First-principles data

compound	space group	system	experiment	theory	remark	highest optical phonon frequency at Γ [cm⁻¹]
Ti₂SiGe	Pmmm	+1.2% biaxial strain in the (100) plane	-	GGA-PBE	without LO-TO splitting	352
TaNb₃P₄	C2	+1.5% biaxial strain in the (001) plane	-	PET-OMat-S (machine-learned potential)	without LO-TO splitting	379
t-hafnium(IV) oxide	-	-2% biaxial strain in the (001) plane	unstrained HfO2 (monoclinic, P21/c): highest zone-centre phonon 774 cm⁻¹ (highest Raman-active mode, Raman spectroscopy)	GGA-PBEsol	without LO-TO splitting	717
CuCoNi₂	F4̄3m	-	-	PET-OMat-S (machine-learned potential)	without LO-TO splitting	262
WReO₆	P4/mmm	-	-	PET-OMAD-S (machine-learned potential)	without LO-TO splitting	887
Bi₂Al₂As₃Br₃	-	freestanding sheet	-	rVV10	without LO-TO splitting	450
AgZnN	P63/mmc	-	-	GGA-PBEsol	without LO-TO splitting	433
LaAl₂BiO₆	R32	-	-	MACE-MPA-0 (machine-learned potential)	without LO-TO splitting	706
CuBaGaF₆	P312	-	-	PET-MAD-S 1.6 (machine-learned potential)	without LO-TO splitting	531
GaSc₅N₆	P6̄m2	-	-	PET-OMat-S (machine-learned potential)	without LO-TO splitting	656
Al₃NPAs	P3m1	-	-	DFT-LDA	without LO-TO splitting	676
MgSn₃O₄	Cm	+2.4% uniaxial strain along [001], other dimensions held	-	SevenNet-l3i5+D3(BJ) (machine-learned potential)	doubtful: it relaxed to a cell whose proportions differ from the given one's by over 8%; without LO-TO splitting	460
carbon	-	freestanding sheet	-	BLYP	without LO-TO splitting	1523
trinickel silicide	Pm3̄m	+3.6% biaxial strain in the (111) plane	-	PET-OMat-S (machine-learned potential)	without LO-TO splitting	305
B1 indium mononitride	-	-	InN (F-43m): highest zone-centre phonon 457 cm⁻¹ (film, Raman scattering)	rSCAN	without LO-TO splitting	276
CaCdF₄	P4/mmm	-	-	DFT-LDA	doubtful; without LO-TO splitting	408
2H-molybdenum(IV) telluride	-	-	highest zone-centre phonon 290 cm⁻¹ (micro-Raman)	vdW-DF-cx	without LO-TO splitting	292
2H-copper indium oxide	-	-3% biaxial strain in the (0001) plane, other dimensions held	unstrained CuInO2 (3-layer polytype, R-3m): highest zone-centre phonon 678 cm⁻¹ (powder, Raman)	GGA-PBEsol	without LO-TO splitting	763
MgZnO₂	Pmc2₁	-1% uniaxial strain along [100]	-	rigid-ion Morse (force field)	without LO-TO splitting	644
baddeleyite-type titanium(IV) oxide	-	-	TiO2 (rutile, P42/mnm): highest zone-centre phonon 826 cm⁻¹ (Raman-active B2g mode)	GGA-PBEsol	without LO-TO splitting	778
CoNiGeSi	Pm	-	-	MACE-MPA-0 (machine-learned potential)	without LO-TO splitting	338
trigonal caesium antimony bromide	P3̄m1	+2% uniaxial strain along [1-100]	unstrained Cs3Sb2Br9 (trigonal layered halide perovskite, P-3m1): highest zone-centre phonon 210.9 cm⁻¹ (powder, Raman scattering)	WC	without LO-TO splitting	211
IrPtAgAl	P4mm	-	-	GGA-PBE	without LO-TO splitting	310
CsAu3SbCl	P3m1	-	-	PET-MAD-S 1.6+D3(BJ) (machine-learned potential)	doubtful: it relaxed to a cell whose proportions differ from the given one's by over 8%; without LO-TO splitting	228